Simulation summary

Formula & Space group & Case & measured & Method & Remark & Result \\
\hline
Pd5Au2Sb & I4/mmm & - & - & r2SCAN meta-GGA & - & average DOS within approximately ±0.2 eV of the Fermi level 0.402 states/eV per atom \\
Ta4Nb2C3 & P3m1 & neutral Ta-on-Nb antisite (site 1 of 2), 36-atom cell & - & HISS & - & average DOS within approximately ±0.4 eV of the Fermi level 0.214 states/eV per atom \\
BeHg3Te3S & R3m & - & - & MGGAC & - & effective mass of electrons 0.22 m0 \\
Fe2Co5Ni3 & P3m1 & - & - & EAM (force field) & - & K_0 164 GPa \\
Pt2In3 & P-3m1 & - & - & mBEEF & - & average DOS within approximately ±0.4 eV of the Fermi level 0.243 states/eV per atom \\
tetragonal Pt2Si & - & Sb on the Pt site, 6.25% Sb-doped & - & HSE06 hybrid DFT & - & average DOS within approximately ±0.4 eV of the Fermi level 0.279 states/eV per atom \\
Ta8Zn & - & (110) thin film, ~14 Å thick, outermost Ta replaced by Nb & - & vdW-DF3-opt2 & - & average DOS within approximately ±0.2 eV of the Fermi level 0.940 states/eV per atom \\
CdHgAsBr & Pmma & 2D form, 2-layer stack & - & rVV10 & - & electron affinity χ 4.90 eV \\
ordered ScAs0.5Sb0.5 & P63/mmc & Sn on the Sb site, 1 of 8 replaced & - & DFT-LDA & - & average DOS within approximately ±0.4 eV of the Fermi level 0.333 states/eV per atom \\
ordered Sn0.125Ge0.875 & R3 & In on the Ge site (site 1 of 3), 1 of 28 replaced & - & DFT-LDA & - & average DOS within approximately ±0.4 eV of the Fermi level 0.228 states/eV per atom \\
MnPt2Se6 & - & 2D form & - & HSE06 hybrid DFT & - & ionisation energy 5.78 eV \\
MoRh2Al & P4/mmm & (110) facet, 6.0 Å thick layer & - & v2-sregTM & - & average DOS within approximately ±0.2 eV of the Fermi level 0.910 states/eV per atom \\
Y5Ir4In & P4/mmm & (110) facet, 9.4 Å thick layer & - & N12 & - & vacuum work function 3.22 eV \\
SrV3O8 & C2/m & (110) facet, 4.7 Å thick layer & - & r2SCAN meta-GGA & - & ionisation energy 6.19 eV \\
AgF2 & I4/mcm & - & AgF2 (alpha-AgF2, Pbca): band gap = 2.2 eV (ceramic, spectroscopic ellipsometry) & HSE06 hybrid DFT & - & calculated minimum direct energy gap 1.081 eV \\
Ni3Au3InSn5 & P3m1 & - & - & GGA-PBEsol & - & average DOS within approximately ±0.4 eV of the Fermi level 0.441 states/eV per atom \\
BaInTaO5 & - & (110) thin film, approximately 11 Å thick, indexed in the ordered unit cell, with Pb on the outermost Ba sites & - & GGA-PBEsol & - & calculated VBM–CBM gap 2.74 eV \\
AgAlSnSe4 & Imma & Br on the Se site (next to 1 Ag, 2 Al and 1 Sn), 1 of 16 replaced & - & SevenNet-l3i5 (machine-learned potential) & - & substitutional energy -0.56 eV \\
WAs2 & C2/m & Fe on the W site, 1 of 12 replaced & - & r2SCAN meta-GGA & - & cell parameter a 9.053 Å; b-axis lattice constant 3.363 Å; lattice parameter c 7.671 Å; average bond length at the dopant site (11 nearest neighbors) 2.799 Å; per-atom volume change ΔV/V_0 -0.610 % \\
LaTaO4 & I41/a & (101) facet, 9.7 Å thick layer & - & r2SCAN meta-GGA & - & avg. NN distance r_NN 1.959 Å; extent of the slab's atomic coordinates along the surface normal 8.779 Å; minimum nearest-neighbour distance 1.840 Å \\
Sn2PtS6 & - & neutral Sn-site vacancy in a sheet, 27-atom simulation cell & - & GAM & - & electron affinity χ 4.59 eV \\
RbAuS2 & P4/mbm & (100) facet, 15.3 Å thick layer & - & r²SCAN+SOC & - & calculated minimum direct energy gap 1.514 eV \\
cotunnite-type MnF2 & Pnma & (001) facet, 3.4 Å thick layer & - & r2SCAN meta-GGA & not the ground state & electron affinity χ 3.02 eV \\
MgZrRh & Pnma & - & - & PET-MAD-S 1.6 (machine-learned potential) & - & volume 18.0 Å3/atom \\